compound; symmetry; system; method; remark; result; expt.
Na₃Cl₂I; No. 164; S atom occupying an I lattice site, under +2.4% of biaxial strain in the (0001) plane (on the ordered crystal's own axes), 1 in 4; HSEsol; -; "calculated largest eigenvalue gap in the neighborhood of the Fermi level 3.298 eV; calculated electronic gap between occupied and empty levels 0.000 eV; maximum local spin moment 0.489 μB"; -
2H β-GaSe; -; neutral Se vacancy, 32-atom cell; HSE06@PBE; doubtful; calculated largest eigenvalue gap in the neighborhood of the Fermi level 0.701 eV; undoped GaSe (P63/mmc): band gap = 2.0 eV
3C-SiC; No. 216; P atom occupying a C lattice site, 1 in 27; MS2; -; "calculated largest eigenvalue gap in the neighborhood of the Fermi level 1.538 eV; calculated electronic gap between occupied and empty levels 0.000 eV"; undoped SiC (3C, F-43m): band gap = 2.2 eV (298 K)
Ge₃SiO₈; No. 10; N atom occupying an O lattice site (site 3 of 4), 6.25% N; PBEsol; -; "calculated largest eigenvalue gap in the neighborhood of the Fermi level 0.912 eV; calculated electronic gap between occupied and empty levels 0.351 eV"; -
SiGe₅N₈; No. 6; -; HSE06@PBE; -; "calculated largest eigenvalue gap in the neighborhood of the Fermi level 4.047 eV; calculated electronic gap between occupied and empty levels 4.047 eV"; -
wurtzite ZnO; -; neutral O vacancy, 36-atom cell; AM05; -; "calculated largest eigenvalue gap in the neighborhood of the Fermi level 1.703 eV; calculated electronic gap between occupied and empty levels 1.703 eV"; undoped ZnO (P63mc): band gap = 3.2 eV (300 K)
MgSe₂O₅; No. 60; S atom occupying a Se lattice site, 1 in 8; HSE06+D3(BJ); -; "calculated largest eigenvalue gap in the neighborhood of the Fermi level 4.180 eV; calculated electronic gap between occupied and empty levels 4.180 eV"; -
AlGaIn₂O₆; No. 187; neutral O interstitial, 30-atom cell; PBE+D4; -; "calculated largest eigenvalue gap in the neighborhood of the Fermi level 2.145 eV; calculated electronic gap between occupied and empty levels 2.145 eV"; -
Ga₂ZnO₄; No. 141; In atom occupying a Zn lattice site, 1 in 4; PBE; -; "calculated largest eigenvalue gap in the neighborhood of the Fermi level 1.964 eV; calculated electronic gap between occupied and empty levels 0.000 eV"; -
CdHfO3; R3c; neutral O vacancy, 70-atom cell; PBEsol; -; "calculated largest eigenvalue gap in the neighborhood of the Fermi level 1.409 eV; calculated electronic gap between occupied and empty levels 1.409 eV"; -
orthorhombic tridymite (SiO₂); No. 20; neutral O vacancy (site 3 of 3), 36-atom cell; HSE06@PBE; -; "calculated largest eigenvalue gap in the neighborhood of the Fermi level 6.793 eV; calculated electronic gap between occupied and empty levels 6.793 eV"; undoped SiO2 (phase not stated): band gap = 9.0 eV (300 K)
Ga₂SeS; No. 187; neutral antisite Se on the S sublattice, 72-atom cell; PBE0; -; "calculated largest eigenvalue gap in the neighborhood of the Fermi level 2.635 eV; calculated electronic gap between occupied and empty levels 2.635 eV"; -
GeSiO₄; No. 65; N atom occupying an O lattice site (next to 2 Ge and 1 Si), under -1% of biaxial strain in the (001) plane ({001} on the underlying tetragonal axes), 6.25% N; PBEsol; -; "calculated largest eigenvalue gap in the neighborhood of the Fermi level 2.455 eV; calculated electronic gap between occupied and empty levels 0.446 eV"; -
SnSi₇C₈; No. 160; -; HSEsol; -; "calculated largest eigenvalue gap in the neighborhood of the Fermi level 1.121 eV; calculated electronic gap between occupied and empty levels 1.121 eV"; -
Cs₂ClBr; No. 123; neutral Cl vacancy, under +1.2% of biaxial strain in the (001) plane, 32-atom cell; PBEsol; -; "calculated largest eigenvalue gap in the neighborhood of the Fermi level 3.741 eV; calculated electronic gap between occupied and empty levels 0.287 eV"; -
InScYN₃; No. 156; Hf atom occupying an Y lattice site, 1 in 4; PBEsol; -; "calculated largest eigenvalue gap in the neighborhood of the Fermi level 0.963 eV; calculated electronic gap between occupied and empty levels 0.000 eV"; -
Zn₅MgS₄Te₂; No. 156; -; HSE06+D3(BJ); -; "calculated largest eigenvalue gap in the neighborhood of the Fermi level 1.191 eV; calculated electronic gap between occupied and empty levels 1.191 eV"; -
monoclinic TaLaO₄; No. 14; neutral O vacancy (site 4 of 4), 24-atom cell; LAK; -; "calculated largest eigenvalue gap in the neighborhood of the Fermi level 3.077 eV; calculated electronic gap between occupied and empty levels 1.041 eV"; -
Cd₂SSe; No. 156; neutral Se vacancy, 36-atom cell; HSE06; -; "calculated largest eigenvalue gap in the neighborhood of the Fermi level 2.208 eV; calculated electronic gap between occupied and empty levels 2.208 eV"; -
AlYO₃; No. 155; neutral antisite Y on the Al sublattice, 40-atom cell; HSE06@PBE; -; "calculated largest eigenvalue gap in the neighborhood of the Fermi level 6.135 eV; calculated electronic gap between occupied and empty levels 6.135 eV"; -
AlGa₂PAs₂; No. 119; neutral antisite P on the Ga sublattice, 30-atom cell; HSE06@PBE; -; "calculated largest eigenvalue gap in the neighborhood of the Fermi level 0.905 eV; calculated electronic gap between occupied and empty levels 0.756 eV"; -
AlIn₅P₆; No. 115; Ga atom occupying an Al lattice site, 1 in 4; r²SCAN0; -; "calculated largest eigenvalue gap in the neighborhood of the Fermi level 2.723 eV; calculated electronic gap between occupied and empty levels 2.723 eV"; -
PbLi₄Se₂I₂; No. 123; Te atom occupying an I lattice site (8-fold site), 1 in 8; MS2; -; "calculated largest eigenvalue gap in the neighborhood of the Fermi level 0.725 eV; calculated electronic gap between occupied and empty levels 0.000 eV"; -
Na₄Br₃Cl; No. 123; neutral Xe at an interstitial site, under +1% of biaxial strain in the (001) plane, 32-atom cell; HSE06@PBE; -; "calculated largest eigenvalue gap in the neighborhood of the Fermi level 4.910 eV; calculated electronic gap between occupied and empty levels 4.910 eV"; -
Al₅InAs₆; No. 8; -; LDA; -; "calculated largest eigenvalue gap in the neighborhood of the Fermi level 1.421 eV; calculated electronic gap between occupied and empty levels 1.421 eV"; -
InSc₃N₄; No. 139; neutral antisite In on the Sc sublattice (site 1 of 2), 40-atom cell; WC; -; "calculated largest eigenvalue gap in the neighborhood of the Fermi level 0.890 eV; calculated electronic gap between occupied and empty levels 0.890 eV"; -
Mg₂B₂O₅; No. 2; N atom occupying an O lattice site (site 1 of 5), 10% N; LDA; -; "calculated largest eigenvalue gap in the neighborhood of the Fermi level 3.354 eV; calculated electronic gap between occupied and empty levels 0.489 eV"; -
Sn₂S₃Se; No. 156; -; PBE+D3(BJ); -; "calculated largest eigenvalue gap in the neighborhood of the Fermi level 0.634 eV; calculated electronic gap between occupied and empty levels 0.634 eV"; -
CsO; No. 71; -; r²SCAN; -; "calculated largest eigenvalue gap in the neighborhood of the Fermi level 2.137 eV; calculated electronic gap between occupied and empty levels 2.137 eV"; -
Al₄Se₃S; No. 160; -; vdW-DF-cx; -; "calculated largest eigenvalue gap in the neighborhood of the Fermi level 1.198 eV; calculated electronic gap between occupied and empty levels 1.198 eV"; -
W₄Se₅Te₃; No. 156; Nb atom occupying a W lattice site (site 2 of 4), 1 in 12; PBE; -; "calculated largest eigenvalue gap in the neighborhood of the Fermi level 0.356 eV; calculated electronic gap between occupied and empty levels 0.000 eV"; -
4H-SnS₂; -; neutral S vacancy (site 1 of 2), 24-atom cell; HSE06@PBE; -; "calculated largest eigenvalue gap in the neighborhood of the Fermi level 1.090 eV; calculated electronic gap between occupied and empty levels 1.090 eV"; undoped SnS2 (4-layer polytype, P63mc): band gap = 2.22 eV (optical absorption)